Calculated properties

Within PET-OMAD-S (machine-learned potential), Pb3S2Se (space group Cmmm) is found to have a Hill shear modulus of 24.16 GPa, a modulus of elasticity (Hill average) of 62.74 GPa, a highest Gamma-point phonon wavenumber of the calculated cell of 177.8 1/cm, a Poisson's ratio (Voigt–Reuss–Hill average) of 0.298, a longitudinal acoustic velocity (polycrystalline average) of 3.253 km s⁻¹ and an isotropic aggregate VS of 1.744 km s⁻¹.
Within GGA-PBEsol, rutile titanium dioxide (ε_[001] = +3%, uniaxial) is found to have a strain averaged over the two transverse directions of -1.018 %.
Within r²SCAN, CuAgBr2 (space group P3m1) is found to have a theoretical bandgap energy of 0.74 eV.
Within GGA-PBE, cadmium metastannate (CdSnO3) (space group C2/m) (ε_[010] = +1.2%, uniaxial) is found to have a strain-induced change in total energy of 1.064 meV/atom and a stress along the uniaxial loading direction (positive for tension) of 1.950 GPa.
Ti2CaBaO6 (space group P4/mmm) (under biaxial strain of -2.4% in the (110) plane) was studied in PET-OMat-S (machine-learned potential), where its volume equals 12.0 Å³ per atom.
CeOSe (space group F-43m) was studied in DFT-LDA, where its lowest zone-center optical phonon frequency (negative if imaginary) equals 74.06 1/cm and its signed birefringence (nε − nω) equals 0.000.
Mg2HgS2Se (space group P3m1) (on the lattice of Cd2HgS2Se) was studied in MACE-MPA-0 (machine-learned potential), where its lowest zone-center optical phonon frequency (negative if imaginary) equals 38.57 1/cm.
Pt2NBr (space group P-4m2) was studied in r²SCAN, where its volume equals 16.7 Å³ per atom.
Within PW91, Hf6CoNi3Si6 (space group Cm) (-0.75% biaxial strain in the (001) plane) is found to have a density of states within about 0.4 eV of the Fermi energy of 0.534 states/eV per atom.
Within r²SCAN, Sn9Si3O16 (space group C222) (+3% biaxial strain in the (001) plane) (remark: doubtful) is found to have a conduction-band effective mass of 0.57 m₀.
Within HSE06@PBE, FeSi-type RuSi (space group P213) (remark: doubtful: the step to a band edge, which was taken from another method's bands, may not hold here) is found to have a theoretical bandgap energy of 0.50 eV. In the lab, it shows a band gap of 0.26 eV (electrical transport).
potassium arsenide (K3As) (space group P63/mmc) (at the lattice parameters of K3P) was studied in PBEsol0, where its theoretical smallest valence-to-conduction band gap at the same k-point equals 1.588 eV.